In4AsPBi2 [I-4] by HISS => atomic volume 31.5 Å^3/atom
As2 O6 Sr1 [No. 12] by PBEsol => atomic volume 12.9 Å^3/atom
O6 Pb1 Ru1 Sc2 [No. 146], -1% biaxial strain in the (0001) plane by r²SCAN+rVV10 => atomic volume 12.4 Å^3/atom
ordered CdSiP0.5Sb0.5As [No. 5] by HSE06 => atomic volume 24.7 Å^3/atom
Cs4H3F [I4/mmm] by SevenNet-0 (machine-learned potential) => atomic volume 32.6 Å^3/atom
ZrNi2Si2 [I4/mmm] by r²SCAN => atomic volume 13.6 Å^3/atom [measured: volume 13.61 Å³/atom (diffraction)]
MgHfNi2 [Cmmm] by PBEsol => atomic volume 15.0 Å^3/atom
S3 Te1 V1 Zr1 [No. 156] by r²SCAN+D3(BJ) => atomic volume 22.5 Å^3/atom